DFT results

CdSbS$_{2}$Br (C2/m, monoclinic), [100] axis strained uniaxially by -1.5% | r2SCAN | distance from sulfur to the furthest atom in its first coordination sphere 2.993 Å | average lateral strain 0.393 %
SnSi$_{7}$C$_{8}$ (P3m1, trigonal), -1.2% isotropic strain within the (0001) plane | PBEsol | conduction-band effective mass 0.38 mₑ
In$_{3}$GaP$_{4}$ (P-43m, cubic), [110] axis strained uniaxially by -1.2% | PBEsol | theoretical density 4.685 g/cm³ | mean nearest-neighbour (NN) spacing 2.437 Å | smallest first-neighbour distance of phosphorus 2.378 Å | distance from phosphorus to the furthest atom in its first coordination sphere 2.535 Å | average lateral strain 0.324 %
RbCaInP$_{2}$ (P-4m2, tetragonal), +2.4% (001) biaxial strain, out-of-plane dimension fixed | HSE06@PBE | theoretical lowest direct bandgap 1.436 eV
WS$_{3}$ (Pm-3m, cubic), +1.2% isotropic strain within the (111) plane | optB88-vdW (remark: without LO-TO splitting) | maximum zone-center phonon frequency (no LO-TO splitting) 350 1/cm
MgSiN$_{2}$ (P-6m2, hexagonal) | r²SCAN+D3(BJ) | theoretical VBM–CBM gap 1.03 eV [experimental value: MgSiN2 (Pna21): band gap 5.6 eV (X-ray emission and absorption)]
GeSi2O6 (C2) | MACE-MPA-0 (machine-learned potential) | mean atomic volume 13.6 Å3/atom
InBiSb4Se6Te3, sheet, +1.2% biaxial strain in its plane | r²SCAN+D4 (remark: doubtful) | conduction-band effective mass 0.30 mₑ
α-LiFeO2-type LiInO$_{2}$, -3.6% isotropic strain within the (001) plane | PBE+D3 | mean atomic volume 11.3 Å3/atom
ε-Ag2V4O11 (C2/m), +3% uniaxial strain along [001], other dimensions held | MACE-MPA-0 (machine-learned potential) | energy relative to the unstrained structure 3.187 meV per atom | uniaxial normal stress (compression negative) 2.587 GPa
W$_{3}$MoSi$_{8}$ (P2/m, monoclinic), -2.4% isotropic strain within the (010) plane | PBEsol | D(E) averaged from about 0.4 eV below to about 0.4 eV above E$_{F}$ 0.102 states/eV per atom | energy relative to the unstrained structure 30.59 meV per atom | mean biaxial stress (tension positive) -16.22 GPa
Cs$_{2}$RbVO$_{3}$ (P2$_{1}$/c, monoclinic) | r2SCAN | maximum local spin moment 1.660 Bohr magnetons
SnHgSeTe (R3m) | LDA | frequency of the lowest Γ-point optical mode (negative values denote imaginary frequencies) 71.66 1/cm
wurtzite CdSe (P63mc) | PBEsol | mean atomic volume 28.2 Å3/atom [experimental value: volume 28.05 Å³/atom (diffraction)]
YAl$_{4}$BN$_{6}$ (P3m1, trigonal), at a pressure of 6 GPa | revPBE (remark: doubtful) | conduction-band effective mass 2.13 mₑ
antifluorite Na2S (Fm-3m) | PBE0 | theoretical VBM–CBM gap 4.12 eV
Pb$_{3}$SnTi$_{2}$O$_{9}$ (P4/mmm, tetragonal) | PBE | mean atomic volume 13.0 Å3/atom
BiSbTe3, sheet | r2SCAN (remark: doubtful) | EA 4.31 eV
LiAg$_{2}$CrO$_{3}$ (P4$_{2}$/mnm, tetragonal) | PBE+U | ΔE$_{f}$ -1.15 eV/atom
TaNb2Ru9 (P4/mmm), -0.8% uniaxial strain along [110] | PET-MAD-S 1.6 (machine-learned potential) | mean atomic volume 14.5 Å3/atom
TaNbFe$_{4}$In$_{2}$ (R-3m, rhombohedral), +2.4% (0001) biaxial strain, out-of-plane dimension fixed | revPBE (remark: doubtful) | D(E) averaged from about 0.2 eV below to about 0.2 eV above E$_{F}$ 0.271 states/eV per atom
Si$_{5}$C$_{3}$Ge$_{2}$ (R3m, rhombohedral), +1% (0001) biaxial strain, out-of-plane dimension fixed | PBEsol | mean nearest-neighbour (NN) spacing 1.998 Å | smallest first-neighbour distance of germanium 2.304 Å | distance from germanium to the furthest atom in its first coordination sphere 2.415 Å
WTeO$_{6}$ (P4cc, tetragonal) | r2SCAN | ΔE$_{f}$ -1.61 eV/atom
matlockite-type PbFI | PBE | conduction-band effective mass 0.43 mₑ